Simulation summary

At the HSE06 level, NbCrPt14 (space group P-1) shows a calculated band gap of 0.00 eV.
As measured, bulk LaSb (NaCl type, Fm-3m) has a band gap of 0 eV (a metal, no gap). According to HSE06, a (110) slab of tetragonal lanthanum monoantimonide (LaSb) (space group P4/mmm, tetragonal) (17.5 Å film) has a calculated band gap of 0.00 eV.
At the HSEsol level, tetragonal SrFeB (space group P4/nmm, tetragonal) shows a calculated band gap of 0.00 eV.
According to HSE12s, a tetragonal Ta4Rh5In(110) slab (space group P4/mmm, tetragonal) (6.1 Å film) has a calculated band gap of 0.00 eV.
According to HSEsol, monoclinic ordered CdI1.25Br0.75 (space group Pm, monoclinic) has a calculated band gap of 3.17 eV.
At the HSE06 level, a monoclinic Sr6N2OF3(010) slab (space group C2/m, monoclinic) (5.6 Å film) shows a calculated band gap of 0.00 eV.
In the lab, bulk NbO2 (I41/a) shows a band gap of 0.88 eV. According to LDA, a (001) slab of monoclinic niobium(IV) oxide (NbO2) (space group P21/c, monoclinic) (7.6 Å film) has a calculated band gap of 0.00 eV.
According to PBEsol, a rhombohedral RaRhF6(11-20) slab (space group R-3m, rhombohedral) (11.4 Å film) has a calculated band gap of 0.00 eV.
According to HSE12s, triclinic BiSb2GaTe6 (space group P1, triclinic) has a calculated band gap of 0.56 eV.
At the HSE06 level, a (10-11) slab of hexagonal tungsten dinitride (WN2) (space group P6422, hexagonal) (11.9 Å film) shows a calculated band gap of 0.55 eV.
According to LDA, the (010) surface of Pb6S2SeTe3 (space group C2/m) (19.7 Å film) has a calculated band gap of 0.37 eV.
In experiments on ZnIn2S4 (P63mc), the band gap is 2.29 eV (hexagonal layered, powder, UV-Vis diffuse reflectance). According to r2SCAN, hexagonal indium zinc sulfide (ZnIn2S4) (space group P63mc, hexagonal) has a calculated band gap of 0.49 eV.
According to LDA, a freestanding sheet of rhombohedral Li2TeI6 (space group R-3, rhombohedral) (2 layers) has a calculated band gap of 2.05 eV.
According to HSE06+D3, monoclinic ordered In0.25Al0.125Ga0.625Te0.5S0.5 (space group Cm, monoclinic) has a calculated band gap of 0.57 eV.
At the HSE06 level, the (110) surface of BeZnS2 (space group Pmn21) (9.7 Å film) shows a calculated band gap of 3.00 eV.
According to AM05, rhombohedral Fr3Ag3Sb2 (space group R-3m, rhombohedral) has a calculated band gap of 1.25 eV.